Calculations on YCl3 (P63/m) with HSE03 yield a calculated smallest valence-to-conduction band gap at the same k-point of 5.121 eV.

With PBE+D3(BJ), we obtain for tetragonal Sr2K5Sb3 (I4/mmm) a calculated smallest valence-to-conduction band gap at the same k-point of 0.498 eV.

Calculations on Al6P5As (P-4m2) (at 1 GPa) with PBE0@PBE yield a calculated smallest valence-to-conduction band gap at the same k-point of 2.822 eV.

With GW (G₀W₀@PBE), we obtain for w-AlN (ε_biax = -0.8% in the (10-10) plane) a calculated smallest valence-to-conduction band gap at the same k-point of 6.189 eV. Experiment gives unstrained AlN (2H, P63mc) a band gap of 6.2 eV (direct).

With HSE06@PBE, we obtain for beta-Si3N4 (P63/m) (ε_biax = -0.8% in the (10-10) plane) a calculated smallest valence-to-conduction band gap at the same k-point of 6.148 eV. Experimentally, unstrained Si3N4 (γ, spinel, Fd-3m) has a band gap of 5.05 eV.

With LDA, we obtain for rhombohedral ordered Mg0.5Zn0.5O (R-3m) a calculated smallest valence-to-conduction band gap at the same k-point of 3.231 eV. In the lab, Mg0.5Zn0.5O (alloy, P63mc) shows a band gap of 4.5 eV (film).

Calculations on chalcopyrite GaCuSe2 (ε_biax = -1.6% in the (001) plane) with PBEsol yield a calculated smallest valence-to-conduction band gap at the same k-point of 0.169 eV. In the lab, unstrained GaCuSe2 (chalcopyrite, I-42d) shows a band gap of 1.68 eV (300 K).

With GW (G₀W₀@PBE), we obtain for rhombohedral BiTlSe2 (R-3m) a calculated smallest valence-to-conduction band gap at the same k-point of 0.521 eV.

With B3LYP, we obtain for monoclinic LiSbSe2 (Cm) (ε_biax = +1.5% in the (001) plane) (remark: doubtful: the step to a band edge, which was taken from another method's bands, may not hold here) a calculated smallest valence-to-conduction band gap at the same k-point of 0.822 eV.

Calculations on half-Heusler ZnLiN (ε_biax = +1.6% in the (110) plane) with HSE06@PBE yield a calculated smallest valence-to-conduction band gap at the same k-point of 1.734 eV. Measurements on unstrained ZnLiN (F-43m) find a band gap of 1.91 eV (at an unstated temperature).

With WC, we obtain for a sheet of SbInSe2Te (+1% biaxial strain in its plane) a calculated smallest valence-to-conduction band gap at the same k-point of 0.160 eV.

With HSE06@PBE, we obtain for a sheet of ordered GaTe0.5Se0.5 (+2% in-plane uniaxial strain perpendicular to the shortest lattice vector, other dimensions fixed) a calculated smallest valence-to-conduction band gap at the same k-point of 1.849 eV.

With HSE06@PBE, we obtain for monoclinic ZrGeSiO6 (P2) a calculated smallest valence-to-conduction band gap at the same k-point of 6.492 eV.

Calculations on tetragonal ordered Ba2AlTa0.5Nb0.5O6 (I4/mmm) with HSE06@PBE yield a calculated smallest valence-to-conduction band gap at the same k-point of 2.601 eV.

With PBE0, we obtain for trigonal Mg3P2 (P-3m1) a calculated smallest valence-to-conduction band gap at the same k-point of 3.309 eV. In the lab, Mg3P2 (Ia-3) shows a band gap of 1.6 eV (approximate value).

With HSE06@PBE, we obtain for InAlN2 (P3m1) a calculated smallest valence-to-conduction band gap at the same k-point of 1.643 eV. In experiments on Al0.5In0.5N (alloy, wurtzite, P63mc), the optical gap is 2.56 eV (film, sputtered on sapphire, degenerate n-type 10^20-10^21 cm-3, Burstein-Moss shifted).

Calculations on hexagonal ordered W0.5Mo0.5O2 (P-6m2) ([1-100] axis strained by +1%, remaining dimensions unchanged) with GW (G₀W₀@PBEsol) yield a calculated smallest valence-to-conduction band gap at the same k-point of 2.009 eV.

Calculations on Tl2RbBiI6 (Fm-3m) with r2SCAN yield a calculated smallest valence-to-conduction band gap at the same k-point of 2.943 eV.

With PBEsol, we obtain for monoclinic VMgAsO6 (Cm) a calculated smallest valence-to-conduction band gap at the same k-point of 2.260 eV.

With r2SCAN+rVV10, we obtain for orthorhombic GeZnO2 (Pmc21) a calculated smallest valence-to-conduction band gap at the same k-point of 2.423 eV.

With PBEsol, we obtain for tetragonal Ta2PbLi2O7 (I4/mmm) a calculated smallest valence-to-conduction band gap at the same k-point of 2.755 eV.

With r2SCAN+D3(BJ), we obtain for hexagonal AlBNAs (P-6m2) a calculated smallest valence-to-conduction band gap at the same k-point of 0.837 eV.

Calculations on cristobalite-type GeO2 (P41212) (ε_biax = +2.4% in the (001) plane) with mBJ yield a calculated smallest valence-to-conduction band gap at the same k-point of 6.052 eV. In the lab, unstrained GeO2 (rutile, P42/mnm) shows an optical gap of 5.35 eV (direct-allowed transition).

With revPBE, we obtain for wurtz-stannite SnCdLi2S4 (+3% biaxial (010) strain at constant perpendicular cell length) a calculated smallest valence-to-conduction band gap at the same k-point of 1.983 eV. As measured, unstrained SnCdLi2S4 (Pmn21) has an optical gap of 3.26 eV (diffuse-reflectance spectroscopy).